Computed values

With r²SCAN, we obtain for monoclinic ordered Ga0.5Al0.5As0.5P0.5 in Cm, monoclinic (remark: doubtful) an electron band mass of 0.37 mₑ. With PBE, we obtain for hexagonal Sn2Ag in P6/mmm, hexagonal (at 4 GPa) a volumetric strain of -6.279 %. With SevenNet-l3i5 (machine-learned potential), we obtain for MoWO5 in I4mm (remark: without LO-TO splitting) an ω_max(Γ) of 985 cm-1. Calculations on BaMnAu2 in P4/mmm with PBE yield a density of electronic states g(E) within roughly 0.2 eV on either side of the Fermi level of 0.666 states/eV per atom, an average electron speed at the Fermi level of 4.815 10⁵ m/s, a spin polarization near the Fermi level of -42.96 % and a highest spin magnetic moment among all atomic sites of 3.959 μB. Calculations on trigonal NiWMo in P3m1, trigonal with PBEsol yield an E_f of 0.28 eV atom⁻¹. With PBEsol, we obtain for orthorhombic AlCuNBr in I212121, orthorhombic a maximum first-shell bond length around nitrogen of 1.907 Å. With PBEsol, we obtain for orthorhombic NaSi2N3 in Cmc21, orthorhombic (remark: without LO-TO splitting) an ω_max(Γ) of 1101 cm-1. With PBEsol, we obtain for an isolated sheet of SnZrS2Se2 (-2% uniaxial strain along a shortest lattice vector) a lattice constant a of 3.603 Å, a lattice parameter b of 6.559 Å, a ⟨d_NN⟩ of 2.568 Å, a vertical distance between the top and bottom atoms of 3.211 Å, a minimum first-shell distance around Se of 2.667 Å and a maximum first-shell bond length around selenium of 2.725 Å. With PBEsol, we obtain for HfZrN2 in P-6m2 (+0.75% biaxial strain in the (10-10) plane) a unit cell dimension c of 5.453 Å, a density of 10.57 g/cm^3, a ⟨d_NN⟩ of 2.255 Å, a minimum first-shell distance around Hf of 2.247 Å, a maximum first-shell bond length around hafnium of 2.263 Å and a lattice strain Δd/d_0 of the (10-10) planes of -0.414 %. With CHGNet 0.3.0 (machine-learned potential), we obtain for trigonal Co6TiGe3Si3 in P3m1, trigonal (-3% biaxial strain in the (0001) plane) a cell volume per atom of 12.0 Å³ per atom. Calculations on quartz-type GeO2 with MACE-MPA-0 (machine-learned potential) yield a compression modulus of 41 GPa. As measured, it has a bulk modulus of 39.2 GPa (single crystal, high-pressure single-crystal X-ray diffraction). Calculations on orthorhombic SbSI in Pnma, orthorhombic with PBE+D3(BJ) yield a lattice constant a of 8.430 Å, a lattice parameter b of 4.057 Å, a unit cell dimension c of 10.09 Å, a density of 5.402 g/cm^3, a ⟨d_NN⟩ of 2.709 Å and a minimum first-shell distance around I of 3.120 Å. In the lab, it shows a = 8.49, b = 4.16, c = 10.1 Å (diffraction, on the paper's own axes) and a density of 5.33 g/cm³ (308 K, X-ray).